DFT results

Formula; Symmetry; observed; Method; Average volume per atom [Å3/atom]
FeCoP4; P21/c; -; r2SCAN; 12.8
Pt6Sn2P; I4/mmm; -; r2SCAN; 17.0
orthorhombic AgInS4Zr; Imma; -; PBEsol; 22.0
trigonal F6GeLi2; P-31m; F6GeLi2 (P321): volume 10.48 Å³/atom (diffraction); r2SCAN+rVV10; 9.5